With BLYP+U, we obtain for Be3PbS3Se (space group P3m1) a volume of 20.0 Å³/atom. Calculations on InAlO3 (space group R-3) with r2SCAN yield a volume of 10.5 Å³/atom. Calculations on CuIn (space group Pmma, No. 51) with PBEsol yield a volume of 16.8 Å³/atom. With mBEEF, we obtain for VSi2 (vanadium disilicide) (space group Fm-3m, No. 225) a volume of 15.4 Å³/atom. When VSi2 (P6422) is measured, the volume is 12.82 Å³/atom (diffraction).